Computed values

compound & space group & system & experiment & theory & remark & result \\
\hline
zinc-blende SiGe & F-43m & - & - & PBE & - & theoretical direct gap E_g,dir 1.300 eV \\
ZrHf & P-6m2 & under an applied pressure of 3 GPa & - & PBE & - & cell volume per atom 22 Å^3/atom \\
YSc2N3 & P-3m1 & - & - & r2SCAN & - & lowest ω_opt(Γ) (< 0 if imaginary) 149.2 1/cm \\
SiTiN & Pmn2_1 & - & - & PBEsol & - & density ρ 4.159 g/cm^3; mean nearest-neighbour distance 1.911 Å; lattice parameter along the a axis 2.725 Å; cell length b 5.183 Å; lattice parameter c 5.087 Å; average Si-site bond length (3 nearest neighbors) 2.133 Å \\
GeTeSe4 & Cmmm & - & - & PBEsol & - & E_form 0.1 eV per atom \\
BiCu4Li2AsO8 & P4mm & at the lattice parameters of Li2Pd4BiAsO8 & - & PW91 & doubtful & electronic density of states near the Fermi level (within about 0.4 eV) 0.366 states/eV per atom \\
GeSiO4 & Cmmm & (001) biaxial strain, ε = +3% & - & PBEsol & - & lowest ω_opt(Γ) (< 0 if imaginary) 189.4 1/cm; average electronic part of the relative permittivity 3.962 \\
NbHfSr2O6 & P4/mmm & - & - & SevenNet-0 (machine-learned potential) & - & elastic stiffness coefficient c44 54.35 GPa; isotropic Poisson ratio (VRH) 0.305; longitudinal wave velocity of the polycrystalline aggregate 6.309 km s⁻¹; transverse acoustic velocity v_T in polycrystalline form 3.339 km s⁻¹; θ_D from elastic constants 461.4 K \\
Cd2Mn6CN & P4/mmm & - & - & revPBE & - & net spin moment 1.9 μB/atom \\
TiCsSSe & Pmm2 & - & - & HSE06 & - & net spin moment 0.2 μB/atom \\
rock-salt titanium(IV) carbide & Fm-3m & - & volume = 10.13 Å³/atom (diffraction) & PBEsol & - & cell volume per atom 10 Å^3/atom \\
Sn4S6TeSe & Pm & - & - & PET-MAD-S 1.6 (machine-learned potential) & doubtful: it includes the strain energy of another functional's geometry & E_form -0.4 eV per atom \\
Al6P3As2Sb & Cm & - & - & LDA & doubtful: it includes the strain energy of another functional's geometry & E_form -0.5 eV per atom \\
Cs2ClBr & P4mm & - & - & PET-OMAD-S (machine-learned potential) & - & cell volume per atom 36 Å^3/atom \\
GeSnO3 & Amm2 & at 7.5 GPa & - & HSEsol & - & theoretical band gap 2.9 eV \\
Sn5Se4Te & I-4m2 & - & - & PBEsol & - & electronic density of states near the Fermi level (within about 0.2 eV) 0.371 states/eV per atom \\
Cd2AsCl & P3m1 & - & - & MACE-MPA-0 (machine-learned potential) & doubtful: it relaxed to a cell whose proportions differ from the given one's by over 8%; without LO-TO splitting & maximum zone-center phonon frequency (no LO-TO splitting) 206 1/cm \\
Zr2VNb2N5 & R3m & - & - & PET-OMAD-S (machine-learned potential) & - & elastic stiffness coefficient c44 178.4 GPa \\
In3Au & P4/mmm & - & - & PBE & - & bulk elastic modulus 38 GPa \\
PtHfS2Se2 & Pm & -3% [010] uniaxial strain & - & LDA & - & theoretical band gap 0.2 eV \\
Pb2ZrHfO6 & Pmm2 & - & - & MACE-MPA-0 (machine-learned potential) & - & lowest ω_opt(Γ) (< 0 if imaginary) -58.08 1/cm \\
SnGe2O6 & C2 & (001) biaxial strain, ε = -1.2% & - & HSE06@PBE & - & theoretical band gap 4.5 eV \\
Sn2GeSiO8 & Cmmm & - & - & rigid-ion Morse (force field) & - & G_H 130.4 GPa; Hill-averaged Young's modulus 334.0 GPa \\
WHfO5 & Pmn2_1 & under an applied pressure of 5 GPa & - & PBE & - & lattice parameter along the a axis 3.827 Å; cell length b 3.899 Å; lattice parameter c 13.23 Å; density ρ 7.442 g/cm^3; mean nearest-neighbour distance 1.894 Å; shortest bond length from Hf to its first coordination sphere 1.966 Å \\
ZnCdSi2S6 & R3 & shear strain of +1.12% between the [11-20] and [1-100] directions & - & PBEsol & - & average electron effective mass 0.57 m0 \\
Ta2LiAgO6 & Cmmm & under an applied pressure of 4 GPa & - & vdW-DF & - & harmonic average of the effective mass of holes over crystal directions 0.881 m0 \\
TaNb2VO8 & P2/m & - & - & r2SCAN & - & net spin moment 0.2 μB/atom \\
ZnLiC12 & P6/mmm & - & - & PBE+D4 & - & electronic density of states near the Fermi level (within about 0.4 eV) 0.133 states/eV per atom \\
GdPtHgZn & F-43m & - & - & r2SCAN & - & electronic density of states near the Fermi level (within about 0.2 eV) 0.519 states/eV per atom; Fermi-surface average of v_F 7.505 10⁵ m/s; spin polarisation of the electronic states near the Fermi level 3.36 %; max. atomic spin moment m_s 7.073 μ_B \\
Pt2Mn5Re & P4/mmm & - & - & PBE & - & electronic density of states near the Fermi level (within about 0.2 eV) 0.783 states/eV per atom; spin polarisation of the electronic states near the Fermi level -6.00 %; max. atomic spin moment m_s 3.139 μ_B \\
hexagonal Y2O2S & P-3m1 & +2% biaxial strain in the (11-20) plane & - & HSE03 & - & theoretical direct gap E_g,dir 3.957 eV \\
Si2CGe & P3m1 & - & - & LDA & - & lowest ω_opt(Γ) (< 0 if imaginary) 115.8 1/cm \\